Computed values

Within PBEsol, Mn substituting for Si in Si2CN4 (Aea2) (12.5% Mn) (remark: doubtful: two programs disagree under PBEsol) is found to have a largest atomic spin magnetic moment of 2.169 Bohr magnetons.
Within r²SCAN, TiPtNiZn (I-4m2) is found to have a heat of formation of -0.68 eV per atom.
Within r²SCAN, CaPb4S5 (Immm) is found to have a lattice parameter a of 4.181 Å, a cell parameter along the b axis of 5.929 Å, a cell parameter along the c axis of 21.02 Å, a density ρ of 6.559 g/cc, an average nearest-neighbor distance of 2.929 Å and a min. internuclear distance of 2.871 Å.
CrAl2(001) surface (I41/amd) (17.3 Å film) was studied in HISS, where its total magnetic moment per atom equals 1.20 μ_B/atom.
Within PBEsol, CrNi4(001) surface (I4/m) (6.9 Å film) is found to have a DOS within ~0.2 eV of EF of 1.670 states/eV per atom, an electron spin polarization in an energy window around EF of 12.78 % and a largest atomic spin magnetic moment of 2.749 Bohr magnetons.
Within r2SCAN+D3(BJ)-ATM, SnIn2GeP4 (Fmm2) is found to have a DOS within ~0.4 eV of EF of 0.123 states/eV per atom.
Within PBEsol, the (110) surface of AgTeSe4 (P2/c) (7.9 Å film) is found to have a vacuum work function of 4.96 eV.
Within PBE0, hexagonal perovskite Ba5Ta4O15 is found to have a calculated maximum gap around the Fermi energy of 5.240 eV and a calculated highest occupied to lowest unoccupied eigenvalue gap of 5.240 eV. When it is measured, the band gap is 3.98 eV (powder, UV-vis diffuse reflectance).
Within r²SCAN, a neutral missing Si atom (V_Si) (next to 4 Mo, 1 Nb and 5 Si) in NbWMo2Si8 (I4/mmm) (24-atom cell, from the pure elements) is found to have an E_form of 3.03 eV.
A neutral Rh-on-Pt antisite (Rh_Pt) (4-fold site) in Ca2RhPt3Sn4 (P-4m2) (30-atom cell) was studied in HSE06, where its DOS within ~0.4 eV of EF equals 0.325 states/eV per atom.
An In dopant on a Zn site (In_Zn) (site 3 of 6) in Mg2Zn6S7Se (P3m1) (1 in 18) was studied in r²SCAN (remark: doubtful: the moment doesn't fit the electron count, so bands are partly filled on this k-mesh), where its calculated maximum gap around the Fermi energy equals 1.793 eV and its calculated highest occupied to lowest unoccupied eigenvalue gap equals 0.000 eV.
A (001)-oriented film of Sr2SbBr (about 10 Å thick ({100} on the underlying cubic axes), with As for the outermost Sb) was studied in WC, where its calculated minimum direct band gap equals 1.015 eV.
Within r²SCAN, Sc5Ir4Pd(110) surface (P4/mmm) (4.5 Å film) is found to have an average nearest-neighbor distance of 2.677 Å, a geometric slab thickness excluding atomic radii of 2.369 Å and a min. internuclear distance of 2.635 Å.
Ti2NiAu (P4mm) was studied in HSE06, where its DOS within ~0.2 eV of EF equals 0.484 states/eV per atom and its mean Fermi velocity ⟨vF⟩ equals 4.164 10⁵ m/s.
Within HSEsol, Ce2Ru2Al(110) surface (Cmce) (10.1 Å film) is found to have a calculated VBM–CBM gap of 0.00 eV.
Within PBEsol, Ta3In (P4/mmm) is found to have a cell volume per atom of 18.4 A^3/atom.